Simulation summary

According to Meep, on r²SCAN+rVV10 with the gap of HSE06, ScHfIrPtSb<sub>2</sub> (space group R3m) has a wire-grid extinction ratio at 248 nm of 42.1 dB and a wire-grid transmittance at 248 nm of 40 %.
At the r²SCAN+rVV10 level, antimonselite (Sb<sub>2</sub>Se<sub>3</sub>) shows a computed least direct gap of 1.14 eV. In the lab, Sb2Se3 (Pnma) shows a smallest direct gap of 1.17 eV (orthorhombic, 298 K).
At the r2SCAN level, Cs6K4Pd3Pt2C10 (space group Cm) shows a formation energy of -0.09 eV/atom.
At the r2SCAN level, Mg<sub>3</sub>ZnO<sub>4</sub> (space group Pm-3m) (temperature: 300) shows a lattice thermal conductivity in its best direction at 300 K by the Boltzmann equation in r2SCAN of 23.03 W/(m K), a mean lattice thermal conductivity with one isotope of each element at 300 K by the Boltzmann equation in r2SCAN of 23.91 W/(m K), a share of the heat-carrying phonons' scattering that is by four-phonon collisions at 300 K by the Boltzmann equation in r2SCAN of 8.8 %, a free path beyond which half of the heat is carried at 300 K by the Boltzmann equation in r2SCAN of 148.5 nm, a lattice thermal conductivity along a at 300 K by the Boltzmann equation in r2SCAN of 23.03 W/(m K) and a lattice thermal conductivity along b at 300 K by the Boltzmann equation in r2SCAN of 23.03 W/(m K).
According to r2SCAN, Ba<sub>6</sub>Pb<sub>10</sub>Zr<sub>5</sub>O<sub>16</sub>Se<sub>4</sub>S<sub>6</sub> (space group I4/mmm) has a bulk modulus of 83 GPa.
According to r²SCAN+rVV10, La<sub>2</sub>O<sub>2</sub>(O<sub>2</sub>) (space group Immm) has a volume of 16.3 Å³/atom.
At the r²SCAN+rVV10 level, the (201) surface of SrZn<sub>2</sub>Sb<sub>2</sub> (space group P4/nmm) shows a surface energy of 0.55 J/m2.
According to r2SCAN, AlAsO4 (space group Cmmm) (temperature: 300) has a lattice thermal conductivity along c at 300 K by the Boltzmann equation in r2SCAN of 69.25 W/(m K).
At the r2SCAN level, MgAl<sub>2</sub>SiP<sub>4</sub> (space group Pmc2<sub>1</sub>) shows a magnetic moment of 0.00 μB/atom.
At the r²SCAN, at 300 K with vibrations level, FeB-type MnB (space group Pnma) shows a volume at 300 K with vibrations by r2SCAN of 8.42 Å³ per atom. In experiments on it, the volume is 8.59 Å³/atom (300 K, diffraction).
At the r²SCAN+rVV10 level, Te<sub>2</sub>Se<sub>4</sub> (space group P-1) shows a density of 5.36 g/cm³, an energy above competing phases of 30 meV/atom and a cohesive energy of 2.62 eV/atom.
At the r2SCAN level, the (101) surface of NiPtS<sub>2</sub> (space group Pmmm) (spin-paired calculation) shows an ionization potential of 5.55 eV.
According to HSE06, SrNb<sub>2</sub>N<sub>4</sub> (space group Pnma) has a formation energy of -1.04 eV/atom.
According to Ziman's formula (on r²SCAN's electron-phonon coupling, with PBEsol's spin-orbit correction), Ti<sub>2</sub>SiTe<sub>2</sub> (space group R-3m) (spin-orbit: if heavy) has a rise of the phonon-limited resistivity with temperature at 300 K in r2SCAN, with any correction for spin-orbit coupling of 0.377 % per K.
According to a model fitted to full electron-phonon transport (PBEsol, on bands fitted to HSE06's), Al<sub>4</sub>C<sub>3</sub> (space group P-3m1) (carriers: electrons) has a peak power factor with electrons of 35 μW/(cm K²).
At the PBEsol, for one domain at 0 K level, LiCaMgAlS<sub>4</sub> (space group Pc) shows a size of the longitudinal piezoelectric coefficient d along c of 94.1 pC/N.
According to r²SCAN+U, Cu2Ta4O11 (space group C2/c) (no spin) has a bulk modulus of 205 GPa.
According to r2SCAN, the (110) surface of Ca<sub>3</sub>Mg<sub>5</sub>Zn<sub>10</sub> (space group Cc) has a surface energy of 0.96 J/m2.
At the r2SCAN level, InGa<sub>3</sub>N<sub>4</sub> (space group P6<sub>3</sub>mc) shows a density of 6.38 g/cm³, an energy above competing phases of 28 meV/atom and a cohesive energy of 4.22 eV/atom.
At the r2SCAN level, the (101) surface of Cs<sub>2</sub>LiBiO<sub>3</sub> (space group Pnma) shows a surface energy of 0.14 J/m2.
At the r2SCAN level, Rb<sub>2</sub>MoO<sub>4</sub> (space group Fd-3m) shows a magnetic moment of 0.00 μB/atom.
According to r2SCAN, CaBi<sub>3</sub>O<sub>7</sub> (space group Pnma) has a computed band gap of 0.00 eV.
According to r2SCAN, CaScAsF<sub>2</sub> (space group P3m1) has a magnetic moment of 0.00 μB/atom.
According to r2SCAN, Li<sub>2</sub>Cu<sub>5</sub>Zn<sub>5</sub> (space group P3m1) has a ratio of the second-greatest to the greatest of the three principal plasma energies of 1, a share of sunlight that a flat surface absorbs of 16 %, a transmittance of daylight through a film 10 nm thick of 54 %, a plasmonic quality −ε1/ε2 at 532 nm of 4.31, a reflectance at 532 nm of 88 % and a contrast of the reflectance between polarisations at 532 nm of 2 points.